{"formula": "Ru₂Al₃", "sg": "I4/mmm, No. 139", "case": "copper on the aluminum site (next to 6 Al and 8 Ru), 1 in 15", "xc": "GGA-PBEsol", "substitution energy [eV]": 2.10}
{"formula": "Au3In4Bi3", "sg": "P3m1", "xc": "r2SCAN meta-GGA", "lattice constant a [Å]": 4.502, "lattice constant c [Å]": 15.41}
{"formula": "GaTaO₄", "sg": "Pnc2, No. 30", "case": "(110) surface plane, 8.5 Å film", "xc": "OFR2", "ionization energy [eV]": 8.14}
{"formula": "NbCoSi", "sg": "Pnma, No. 62", "xc": "AM05", "density of states within about 0.4 eV of the Fermi level [states/eV per atom]": 0.543}
{"formula": "BiSeBr", "case": "neutral bismuth-on-bromine antisite defect in a sheet, 36-atom cell", "xc": "r2SCAN meta-GGA", "net spin moment of the cell [μB]": 2}
{"formula": "Ba₂BiTaO₆", "sg": "C2/m, No. 12", "xc": "r2SCAN+D3(BJ)", "calculated widest gap near the Fermi level [eV]": 2.835, "calculated gap between filled and empty levels [eV]": 2.835, "expt.": "Ba2BiTaO6 (R-3): band gap 3.2 eV (film, 40 nm, optical absorption)"}
{"formula": "PtAgF6", "sg": "P-31c", "case": "neutral Ag vacancy, 48-atom cell", "xc": "GGA-PBEsol", "density of states within about 0.4 eV of the Fermi level [states/eV per atom]": 0.815}
{"formula": "Co₂Pd₂Ni", "sg": "I4mm, No. 107", "xc": "HSEsol", "density of states within about 0.2 eV of the Fermi level [states/eV per atom]": 0.357, "spin polarisation near the Fermi level [%]": -29.46, "largest spin moment on one atom [μB]": 2.268}